Simulation summary

With SevenNet-0 (machine-learned potential), we obtain for BaMg₂P₂O₈ (P3̄) an elastic constant C44 of 21.58 GPa, a Poisson's ratio (Hill average) of 0.335, a longitudinal speed of sound in a polycrystal of 5.655 km/s, a transverse speed of sound in a polycrystal of 2.818 km/s and an elastic Debye temperature of 375.4 K.
Calculations on SrAuAs (P-6m2) (-1.2% biaxial strain in the (0001) plane) with HSE06 hybrid DFT yield a theoretical band gap of 0.00 eV.
Calculations on MgCd₃SeTe₃ (P3m1) (-3.6% biaxial (0001) strain at constant perpendicular cell length) with r2SCAN meta-GGA yield a median energy of the optical transitions of 5.219 eV, an energy relative to the unstrained cell of 28.90 meV/atom and a mean in-plane stress, positive in tension of -3.994 GPa.
Experimentally, ZnSb2O6 (ordoñezite, P42/mnm) at ambient pressure has a density of 6.73 g/cm³ (calculated from X-ray cell). Calculations on ZnSb₂O₆ (C2/m) (pressurized to 15 GPa) with HSE06 hybrid DFT yield a lattice constant a of 9.629 Å, a lattice constant b of 3.717 Å, a lattice constant c of 6.204 Å, a density of 6.769 g/cm³, a mean distance to the nearest neighbour of 1.890 Å and a shortest distance from Zn to its first shell of neighbours of 1.904 Å.
Calculations on ScV₂ (P6/mmm) ((0001) plane strained biaxially by +1%) with CHGNet 0.3.0 (machine-learned potential) yield a volume of 17.2 Å³ per atom.
Calculations on RbPtO₆I (P312) with MACE-MPA-0 (machine-learned potential) yield a formation energy of -0.89 eV per atom.
Calculations on PuB2C (R-3m) (+3% biaxial strain in the (10-10) plane) with PET-OMat-S (machine-learned potential) yield an energy relative to the unstrained cell of 20.03 meV/atom and a mean in-plane stress, positive in tension of 8.918 GPa.
With SCAN+rVV10, we obtain for TiV₂SSe₅ (P3m1) a theoretical band gap of 0.00 eV.
With HSE06 hybrid DFT, we obtain for Mg₄Nb₂Se₉ (P6₃/m) a density of 4.639 g/cm³, a mean distance to the nearest neighbour of 2.492 Å, a lattice constant a of 6.672 Å, a lattice constant c of 18.46 Å and a mean distance from the Se site to its first shell of neighbours of 2.660 Å.
Calculations on Ba2IrPtO6 (Fm-3m) with BLYP yield a density of states within about 0.2 eV of the Fermi level of 1.321 states/eV per atom.
When Si (Fd-3m) is measured, the volume is 20.02 Å³/atom (diffraction). With HSE06 hybrid DFT, we obtain for Si-I a volume of 20.0 Å³ per atom.
Calculations on Ca₄ZnCu₅Al₂ (Amm2) with HISS yield a theoretical band gap of 0.00 eV.
Calculations on ZnSiO₃ (Ibam) (+2% strain along [001], no Poisson relaxation) with DD-r2SCANH yield a theoretical smallest direct gap of 7.800 eV.
With HSE06 hybrid DFT, we obtain for Cu₄CoSi₂S₇ (C2) (remark: not the ground state) a theoretical band gap of 1.92 eV.
With MACE-MPA-0 (machine-learned potential), we obtain for Cs₄RbKBi₂ (P6̄2m) a formation energy of -0.36 eV per atom.
With DFT-LDA, we obtain for PtTaF₆ (C2/m) ((100) plane strained biaxially by -2.4%) a density of states within about 0.2 eV of the Fermi level of 0.463 states/eV per atom, an energy relative to the unstrained cell of 3.104 meV/atom and a mean in-plane stress, positive in tension of -1.479 GPa.